DFT (PBEsol) gives monoclinic Mg₂SrWO₆ in No. 12 a hole mass (harmonic mean over directions) of 1.694 m_e, a shear modulus (Hill average) of 54.11 GPa, a Young's modulus (Hill average) of 142.0 GPa, a Poisson's ratio (Hill average) of 0.312 and a longitudinal speed of sound in a polycrystal of 6.167 km/s.
DFT-LDA gives epsilon-TiO a volume of 10 Å³ per atom. As measured, TiO (Fm-3m) has a volume of 9.89 Å³/atom (diffraction).
DFT (PBEsol) gives La6As3P in Cm (+1.5% uniaxial strain along [100], other dimensions held) a lowest optical phonon at the zone centre (negative if imaginary) of 60.98 cm⁻¹.
OFR2 gives Cd3S2Se in Cmc21 (remark: doubtful: it includes the strain energy of another functional's geometry) a formation energy of -0.7 eV per atom.
r2SCAN meta-GGA predicts that tetragonal Ti₃In in No. 139 (+2% strain along [001], no Poisson relaxation) has a calculated band gap of 0.0 eV.
OFR2 gives tetragonal RuNiCuAl₂ in No. 107 (remark: doubtful: it includes the strain energy of another functional's geometry) a formation energy of -0.5 eV per atom.
DFT (PBEsol) predicts that rhombohedral SnCd₄S₂Te₃ in No. 160 (remark: doubtful: the gap is so narrow that the bands may be inverted) has a hole mass (harmonic mean over directions) of 0.227 m_e.
r2SCAN meta-GGA gives Pb2Cd2S3Te in Pm a shortest distance from Pb to its first shell of neighbours of 2.738 Å and a longest distance from Pb to its first shell of neighbours of 3.090 Å.
PET-OMat-S (machine-learned potential) predicts that hexagonal ZnWN₂ in No. 186 has a formation energy of -0.4 eV per atom.
DFT (PBEsol) predicts that Mg3Al3Sb3SO2 in Cm (remark: doubtful: the cell's symmetry or starting geometry may have kept it from a lower structure) has a density of states within about 0.4 eV of the Fermi level of 0.119 states/eV per atom.
PET-OMAD-S (machine-learned potential) gives fluorite-type PtSn₂ a formation energy of -0.5 eV per atom.
DFT (PBEsol) predicts that tetragonal Hf₂CuH₂ in No. 139 has a volume of 12 Å³ per atom.
DFT (PBEsol) gives orthorhombic CsRb₂KI₄ in No. 65 a volume of 49 Å³ per atom.
r2SCAN meta-GGA gives ZnSnP2 in P-4m2 (+1.6% biaxial strain in the (001) plane, other dimensions held) a calculated smallest direct gap of 0.789 eV. In the lab, unstrained ZnSnP2 (chalcopyrite, I-42d) shows a band gap of 1.66 eV (at Γ).
AM05 predicts that cubic OsSi₂ in No. 225 has a volume of 15 Å³ per atom.
rev-vdW-DF2 predicts that trigonal Hf₂TiS₂Se₄ in No. 156 (-4.5% biaxial strain in (0001), no Poisson relaxation) has a density of states within about 0.2 eV of the Fermi level of 0.193 states/eV per atom.